Benchmark for C7H7ClN2 (P-1)

Volume
- calculated, r2SCAN+rVV10: 10.15 Å³/atom
- lab: 10.85 Å³/atom (298 K, diffraction)